First-principles data

| Crystal | Space group | Case | Method | Remark | Result | experimental value |
|---|---|---|---|---|---|---|
| ordered Ge0.5Si0.5O2 | No. 173 | - | SevenNet-0 (machine-learned potential) | - | mean atomic volume 17.0 Å³ per atom | - |
| Ag3Co3CrO8 | No. 166 | - | PBE+U | - | unit cell dimension a 5.749 Å; unit-cell edge length c 17.76 Å | - |
| ordered MoSe1.5Te0.5 | No. 156 | - | LDA | - | electron band mass 0.49 m_0 | - |
| TiSi3O8 | C2/m | - | LDA | doubtful | electron band mass 2.30 m_0 | - |
| InSc4N5 | R3m | - | PBE | - | calculated density 4.056 g/cm^3; average distance from each atom to its closest neighbor 2.118 Å; unit cell dimension a 3.489 Å; unit-cell edge length c 42.48 Å; ⟨d⟩ from the Sc site to its 4 NNs 2.122 Å | - |
| germanium(II) sulfide (GeS) | - | free-standing 2D crystal, +1.5% biaxial strain in its plane | MACE-MPA-0 (machine-learned potential) | - | strain energy per atom 2.568 meV/atom; average in-plane stress (tensile positive) 0.644 N/m | - |
| Ir2RhNiAl4 | P4mm | +1.5% biaxial strain in the (001) plane | PBE | - | unit cell dimension a 3.030 Å; unit-cell edge length c 11.69 Å; calculated density 10.12 g/cm^3; average distance from each atom to its closest neighbor 2.581 Å; d_min(Ir–first shell) 2.616 Å; longest center-to-vertex distance in the Ir coordination polyhedron 3.030 Å | - |
| In2GaP3 | P3m1 | - | PET-MAD-S 1.6 (machine-learned potential) | - | incompressibility 68 GPa | - |
| Sr2HgMoO6 | Fm-3m | at 7.5 GPa | PBE | - | mean atomic volume 14.1 Å³ per atom | - |
| zinc metasilicate (ZnSiO3) | No. 8 | - | PBE | doubtful: the result may have an error that comes from the set-up or the analysis | d_avg (Si site to first-shell neighbours) 1.836 Å | - |
| beta-gallium monoselenide | No. 194 | - | SevenNet-l3i5+D3(BJ) (machine-learned potential) | - | mean atomic volume 24.6 Å³ per atom | volume = 24.13 Å³/atom (diffraction) |
| cubic tantalum(IV) carbide | - | - | PBEsol | - | incompressibility 345 GPa | bulk modulus = 330 GPa |